We ran r²SCAN on Cs2Rb6Sb2O9 (#12) and found that its E_form is -1.6 eV atom⁻¹. When RaBaO2 (#164) is calculated with LDA, the E_form is -2.7 eV atom⁻¹. When aluminum oxide bromide (#29) is calculated with r2SCAN+rVV10, the E_form is -2.4 eV atom⁻¹. We ran GGA-PBE on LaAu (#62) and found that its E_form is -0.8 eV atom⁻¹. We ran r²SCAN on NiRhIr2 (P4mm) and found that its E_form is 0.0 eV atom⁻¹. When TlSn2Br5 (#140) is calculated with r2SCAN+rVV10, the E_form is -0.9 eV atom⁻¹. We ran r²SCAN on TbRuSi (#129) and found that its E_form is -0.9 eV atom⁻¹. We ran r²SCAN on MgCN2 (R-3m) and found that its E_form is -0.8 eV atom⁻¹. Measurements on it find a formation enthalpy of -60.3 kcal/mol, or -0.654 eV/atom (298 K). When Pd6Tl2H (#225) is calculated with r²SCAN, the E_form is -0.3 eV atom⁻¹. When CaAs2O6 (#162) is calculated with r2SCAN+rVV10, the E_form is -2.0 eV atom⁻¹. We ran r²SCAN on K2Si4O9 (P63/m) and found that its E_form is -2.9 eV atom⁻¹. As measured, K2Si4O9 (P-1) has a formation enthalpy of -4310 kJ/mol (298 K, thermochemical tables). When zinc hexathiohypodiphosphate (#12) is calculated with r2SCAN+D4, the E_form is -0.5 eV atom⁻¹.